crystal & space group & system & theory & theoretical E_g (direct) [eV] & lab value \\
\hline
Cd4 Pb2 Se5 Te1 & No. 156 & at 0.5 GPa & HSE06 hybrid DFT & 0.972 & - \\
As2 Ga4 P1 Sb1 & No. 115 & - & DFT (PBEsol) & 0.310 & - \\
F4 O1 Rb2 S1 Te1 & No. 8 & - & HSE06 hybrid DFT & 3.517 & - \\
NaRbBi2O4 (sodium rubidium bismuth oxide) & No. 5 & - & HSE06 hybrid DFT & 3.121 & - \\
CsAuF6 & R-3 & - & DD-PBE0 & 7.236 & - \\
Ca2ScNbO6 (calcium scandium niobium oxide) & No. 225 & - & HSE06 hybrid DFT & 4.342 & - \\
VSbO5 & C2/c & - & r2SCAN meta-GGA & 2.368 & - \\
anatase-type zirconium(IV) oxide & No. 141 & - & SOGGA11-X & 8.058 & ZrO2 (monoclinic, P21/c): smallest direct gap = 5.3 eV (electron energy loss spectroscopy) \\